Simulation summary

Formula  Symmetry  Functional  Atomic volume [Å³ per atom]  measured
BaNbO$_{6}$V  No. 143  r²SCAN  15  -
Ir$_{3}$Pt  No. 166  r²SCAN  14  -
Ge$_{2}$KNa$_{3}$Zn$_{2}$  No. 6  r²SCAN  25  -
Ga$_{2}$HfPd$_{9}$  No. 123  r²SCAN  15  -
Co$_{2}$In$_{3}$La$_{7}$  No. 65  r²SCAN  30  -
C$_{5}$H$_{9}$LiO$_{2}$  No. 14  r²SCAN+rVV10  8  volume = 8.75 Å³/atom (100 K, diffraction)
CdIr$_{2}$Se$_{4}$  No. 227  r²SCAN  22  -
Ga$_{4}$Gd$_{2}$Ge$_{2}$Rh  No. 139  r²SCAN  20  -
CsS$_{3}$  No. 2  r²SCAN+rVV10  30  volume = 30.64 Å³/atom (diffraction)
O$_{3}$SeZn  No. 14  r²SCAN  14  O3SeZn (Pbca): volume = 13.40 Å³/atom (diffraction)
Ag$_{8}$Ga$_{3}$In$_{2}$  No. 10  r²SCAN  18  -
Pd$_{6}$SbZr  No. 123  r²SCAN  16  -
AgPuCl6  R-3  r²SCAN+rVV10  26  -
K$_{2}$P$_{2}$Rb$_{2}$Zn  No. 166  r²SCAN+rVV10  36  -
Cu2AuSnSe4  I-42m  r²SCAN  24  -
Zr5TiGa3  P63/mcm  r²SCAN  20  -
C$_{12}$H$_{14}$N$_{4}$O$_{4}$  No. 43  r²SCAN+rVV10  9  -
LaTeBr  Pnma  r²SCAN+rVV10  30  -
AgBr$_{6}$K$_{5}$  No. 12  r²SCAN+rVV10  33  -
Cu$_{9}$Ni$_{3}$Sr  No. 12  r²SCAN  13  -
MoPd$_{2}$Ti$_{3}$  No. 65  r²SCAN  16  -
TlCuTeSe3  Cmcm  r²SCAN+rVV10  24  -
NiZn$_{2}$Zr  No. 216  r²SCAN  15  -
Ca$_{3}$In$_{2}$N$_{6}$Np  No. 12  r²SCAN  14  -
RuTa$_{3}$V$_{2}$  No. 123  r²SCAN  16  -
K$_{3}$Pu$_{2}$Se$_{6}$Tl  No. 12  r²SCAN+rVV10  30  -
S$_{6}$Ta$_{3}$Ti  No. 182  r²SCAN  18  -
Ta3Nb13  Amm2  r²SCAN  18  -
Al$_{3}$Ba$_{2}$Ga$_{2}$  No. 12  r²SCAN  28  -
BaBr$_{8}$Pb$_{2}$Sr  No. 47  r²SCAN+rVV10  34  -
Rb₃Ag₂CeF₉  #164  r²SCAN  20  -
CScSeY  No. 187  r²SCAN  18  -